Simulation summary

At the r²SCAN level, rock salt AgCl in No. 225 shows a magnetic moment per atom of 0.00 μ_B/atom.
At the r²SCAN+rVV10 level, BaAu2(SO4)4 in I422 shows a V/N of 15.7 Å³ per atom.
Experimentally, LiNbO3 (R3c) has a smallest direct gap of 4.12 eV (optical absorption). At the HSE06 level, rhombohedral LiNbO3 in No. 161 shows a calculated minimum direct band gap of 5.11 eV.
In the lab, PdCl2 (Pnnm) shows a density of 4 g/cm³ (orthorhombic, 291 K). In the lab, PdCl2 (phase not stated) shows a cohesive energy of 2.83 eV per atom (heats of formation). At the r²SCAN+rVV10 level, alpha-PdCl2 shows a crystallographic density D_x of 4.38 g cm⁻³, a decomposition energy ΔE_d (compound minus competing phases) of 36 meV per atom and a cohesive energy per atom of 3.03 eV/atom.
At the r²SCAN level, SrSiH in No. 166 shows a formation enthalpy of -0.51 eV/atom.
According to r²SCAN, ReO3-type CaZrF6 has a clamped-ion dielectric permittivity ε(∞) of 1.90.
At the r²SCAN level, MoPd4 in I4/m shows an electron velocity at the Fermi level of 3.17 10⁵ m/s.
At the PBEsol, quasi-harmonic to first order level, DyInPb2 in No. 123 shows an α_L (directional mean, 300 K, PBEsol) of 18.4 10⁻⁶/K, a Grüneisen γ (PBEsol, 300 K) of 2.03 and a PBEsol temperature derivative of pressure at constant volume at 300 K of 3.19 MPa/K.
Experimentally, ZrNCl (R-3m) has a volume of 17.29 Å³/atom (diffraction). At the r²SCAN+rVV10 level, α-ZrNCl in No. 59 shows a V/N of 19.6 Å³ per atom.
According to r²SCAN, averaged at 300 K, Ga4Al2O9 in No. 12 has an average effective mass of holes of 5.60 m_e.
According to r²SCAN, CaMg2Cd2 in No. 127 has a formation enthalpy of -0.14 eV/atom.
According to GW (G0W0@r²SCAN), NaVO2(OH)2 in No. 43 has a calculated energy gap of 6.66 eV.
At the r²SCAN level, ZrTc2 in No. 227 shows a logarithmic moment ω_log of the Eliashberg spectral function at the r2SCAN level of 12.4 meV, a λ_L (clean limit, r2SCAN) of 61 nm, a ξ_0 (clean limit, r2SCAN) of 8 nm, a Fermi-surface variation of the superconducting energy gap Δ calculated with r2SCAN of 28 % and a λ⟨ω²⟩ (r2SCAN) of 422 meV².
According to HSE06, ZnAlPS in No. 160 has a calculated energy gap of 3.08 eV.
According to r²SCAN, AuThN in No. 129 has a V/N of 20.8 Å³ per atom.
At the r²SCAN+rVV10 level, NaBI4 in No. 63 shows a calculated energy gap of 2.53 eV.